1. α-NaFeO$_2$: r²SCAN+U net magnetic moment μ 0.00 μB per atom; vs experiment: saturation moment per atom 1.25 μB (in a saturating field, pulsed-field magnetization to 25 T)
2. CuPt-ordered In$_2$AsP (R3m): r²SCAN+rVV10 net magnetic moment μ 0.00 μB per atom
3. copper tantalum niobium oxide Cu$_2$TaNb$_3$O$_{11}$ (P-1): r²SCAN+U net magnetic moment μ 0.00 μB per atom
4. (NO)(BF$_4$) (P2$_1$2$_1$2$_1$): r²SCAN+D3 net magnetic moment μ 0.00 μB per atom
5. cesium indium aluminum oxide Cs$_2$InAlO$_4$ (I-4): HSE06 net magnetic moment μ 0.00 μB per atom
6. chromium tungsten sulfide CrWS$_4$ (P-6m2): r²SCAN+rVV10 net magnetic moment μ 0.00 μB per atom
7. tin niobium sulfide SnNbS$_2$ (P6$_3$/mmc): r²SCAN+rVV10 net magnetic moment μ 0.00 μB per atom
8. radium nickel selenide RaNiSe$_3$ (P6$_3$/mmc): r²SCAN+rVV10 net magnetic moment μ 0.00 μB per atom
9. GdAlNb2O6 (C2/m): r2SCAN (remark: the magnetic order is undecided) net magnetic moment μ 0.70 μB per atom
10. Sc2MgTiB4N2 (R3m): r2SCAN net magnetic moment μ 0.00 μB per atom
11. Ba$_2$BiO$_2$(AsO$_4$) (Cmc2$_1$): HSE06 net magnetic moment μ 0.00 μB per atom
12. U2V2C3 (C2/m): r2SCAN net magnetic moment μ 0.00 μB per atom
13. epsilon-Cu$_{15}$Si$_4$: r2SCAN net magnetic moment μ 0.00 μB per atom
14. Cu-In compound Cu$_3$In (P6$_3$/mmc): LDA net magnetic moment μ 0.00 μB per atom
15. BaMg2Si2O7 (C2/c): r2SCAN net magnetic moment μ 0.00 μB per atom
16. Sm3O4F (R-3m): r2SCAN (remark: 4f moments left out) net magnetic moment μ 0.00 μB per atom
17. pyrite-type NiS$_2$ (Pa-3): r2SCAN net magnetic moment μ 0.00 μB per atom
18. nickel indium germanide Ni$_3$InGe$_2$ (P6/mmm): r2SCAN net magnetic moment μ 0.00 μB per atom
19. Al$_2$SiSe (I-42d): r²SCAN+rVV10 net magnetic moment μ 0.00 μB per atom
20. SrZnOTe (R3m): rev-vdW-DF2 net magnetic moment μ 0.00 μB per atom
21. V-W compound VW$_4$ (R-3m): r2SCAN net magnetic moment μ 0.00 μB per atom
22. Ca2MgAs2 (Cmc21): HSE06 net magnetic moment μ 0.00 μB per atom
23. GeSi$_2$N$_4$ (Cc): r2SCAN net magnetic moment μ 0.00 μB per atom
24. Tl3Ta4O12 (R-3m): r2SCAN net magnetic moment μ 0.00 μB per atom